{"compound": "LiNbS2", "space_group": "P-6m2", "method": "vdW-DF-C09", "average electron effective mass [m_0]": 0.46}
{"compound": "Ag4CuNiSn2", "space_group": "Pm", "method": "PET-OMat-S (machine-learned potential)", "ΔEf [eV per atom]": 0.03}
{"compound": "Mo2NbSnS8", "space_group": "Amm2, #38", "system": "-1.6% [001] uniaxial strain", "method": "DFT-r2SCAN", "D(E) averaged from about 0.4 eV below to about 0.4 eV above EF [states/eV per atom]": 0.364}
{"compound": "RbK4CuSb2", "space_group": "R-3m, #166", "method": "M06-HF", "calculated energy gap [eV]": 5.21}
{"compound": "Zr2CrWTa4C8", "space_group": "P-1", "system": "+3% biaxial strain in the (001) plane", "method": "DFT-HSE06", "volume [Å³/atom]": 11.6}
{"compound": "PtTi4Al5", "space_group": "P4/m", "method": "r²SCAN-L", "D(E) averaged from about 0.2 eV below to about 0.2 eV above EF [states/eV per atom]": 0.589}
{"compound": "Zr8Ru3Pd", "space_group": "P4/mmm, #123", "system": "cell parameters taken from Ti8Ru3Pd", "method": "PET-OMat-S (machine-learned potential)", "elastic modulus C44 [GPa]": 117.2, "νH": 0.350, "polycrystalline P-wave velocity [km/s]": 6.481, "aggregate shear-wave velocity VS [km/s]": 3.114, "Debye temperature from elastic wave velocities [K]": 417.9}
{"compound": "Ge4S5Te3", "space_group": "P3m1, #156", "method": "MN12-SX", "calculated energy gap [eV]": 0.00}
{"compound": "Ag2ZnSnSeTe3", "space_group": "Cm, #8", "method": "MACE-MPA-0 (machine-learned potential)", "Voigt–Reuss–Hill shear modulus [GPa]": 11.04, "Young's modulus (Voigt–Reuss–Hill average) [GPa]": 30.13, "νH": 0.364, "polycrystalline P-wave velocity [km/s]": 3.024, "aggregate shear-wave velocity VS [km/s]": 1.397, "Debye temperature from elastic wave velocities [K]": 148.2}
{"compound": "MoP", "space_group": "P-6m2", "system": "+3.6% shear strain between [11-20] and [0001]", "measured": "unstrained MoP (P-6m2): band gap = 0 eV (a metal, no gap)", "method": "DFT (LDA)", "calculated energy gap [eV]": 0.00}
{"compound": "B2 PtTi", "system": "external pressure of 16 GPa", "method": "DFT-HSE06", "calculated energy gap [eV]": 0.00}
{"compound": "Ru3PtAl4", "space_group": "R-3m, #166", "system": "(0001) in-plane biaxial strain of +1.5%", "method": "SCAN", "remark": "doubtful: the average over energy may be far from the value at the Fermi level itself, and can even change the other way", "D(E) averaged from about 0.2 eV below to about 0.2 eV above EF [states/eV per atom]": 0.317}
{"compound": "Ac2HfN2O2", "space_group": "I4/mmm, #139", "method": "SevenNet-0 (machine-learned potential)", "volume [Å³/atom]": 16.8}
{"compound": "CoNi", "space_group": "Pnma, #62", "measured": "CoNi (Fm-3m): saturation moment per atom = 1.2 μB (extrapolated to 0 K and infinite field, magnetic induction)", "method": "DFT-r2SCAN", "net spin moment [μ_B/atom]": 1.30}
{"compound": "Al2PAs", "space_group": "R3m, #160", "method": "DFT-r2SCAN", "volume [Å³/atom]": 21.6}
{"compound": "Ba5Ga5Sn", "space_group": "P-6m2, #187", "system": "(0001) in-plane biaxial strain of -2.4%", "method": "DFT (LDA)", "D(E) averaged from about 0.4 eV below to about 0.4 eV above EF [states/eV per atom]": 0.455}
{"compound": "Sr3CaO4", "space_group": "Pm-3m, #221", "method": "TM", "ΔEf [eV per atom]": -2.86}
{"compound": "LaPdPb", "space_group": "P-6m2, #187", "method": "DFT-PBEsol", "min. optical phonon freq. at Γ (imag. as negative) [cm^-1]": 65.01}
{"compound": "KSmS2", "space_group": "R-3m, #166", "method": "PBEsol+U", "net spin moment [μ_B/atom]": 1.24}
{"compound": "NiPtSi4", "space_group": "P21212", "system": "on the lattice of NiPtGe4", "method": "DFT-r2SCAN", "bulk modulus K [GPa]": 83}
{"compound": "bismuth-I", "system": "-0.75% [11-20] uniaxial strain", "method": "DFT-r2SCAN", "mean lateral strain ε_lat [%]": 0.313}
{"compound": "ZrCrSb", "space_group": "Pnma, #62", "system": "+1.6% strain along the [010] axis, no transverse cell relaxation", "method": "DFT-HSE06", "calculated energy gap [eV]": 0.00}
{"compound": "Fe3PtNi4", "space_group": "Pmmm, #47", "method": "EAM (force field)", "bulk modulus K [GPa]": 164}
{"compound": "Ba2CaAs2", "space_group": "Cmc21", "method": "PET-OMat-S (machine-learned potential)", "bulk modulus K [GPa]": 30}
{"compound": "Ti4Co3IrSb4", "space_group": "P-43m", "method": "GW (G0W0@HSE06)", "calculated energy gap [eV]": 1.39}
{"compound": "gamma-titanium aluminide", "system": "+0.5% [001] uniaxial strain", "method": "LDA (VWN)", "D(E) averaged from about 0.2 eV below to about 0.2 eV above EF [states/eV per atom]": 0.940, "Fermi-surface average of vF [10⁵ m/s]": 3.594}
{"compound": "Ti2Co3Zn", "space_group": "R-3m", "method": "SevenNet-l3i5 (machine-learned potential)", "Voigt–Reuss–Hill shear modulus [GPa]": 62.11, "Young's modulus (Voigt–Reuss–Hill average) [GPa]": 168.1, "elastic modulus C11 [GPa]": 297.7, "elastic modulus C12 [GPa]": 138.6, "elastic modulus C13 [GPa]": 140.9, "elastic modulus C33 [GPa]": 283.1}
{"compound": "AlHf2NbO8", "space_group": "I-4m2, #119", "system": "(001) in-plane biaxial strain of -2.4%", "method": "DFT-r2SCAN", "volume [Å³/atom]": 11.6}
{"compound": "In3AuAl3Ge2", "space_group": "P-62m, #189", "system": "under biaxial strain of +2.4% in the (10-10) plane, other dimensions fixed", "method": "MS1", "D(E) averaged from about 0.2 eV below to about 0.2 eV above EF [states/eV per atom]": 0.391}
{"compound": "Nb3Mo5", "space_group": "Imm2", "method": "PET-OMAD-S (machine-learned potential)", "Voigt–Reuss–Hill shear modulus [GPa]": 73.32, "Young's modulus (Voigt–Reuss–Hill average) [GPa]": 197.7, "νH": 0.348, "polycrystalline P-wave velocity [km/s]": 5.662, "aggregate shear-wave velocity VS [km/s]": 2.735, "Debye temperature from elastic wave velocities [K]": 362.8}
{"compound": "MgAl2Se4", "space_group": "I-4, #82", "method": "DFT-r2SCAN", "volume [Å³/atom]": 25.5}
{"compound": "C10F8N2", "space_group": "P21/c, #14", "method": "HSE06+D3(BJ)", "remark": "doubtful", "directionally averaged hole effective mass (harmonic mean) [m_0]": 2.601}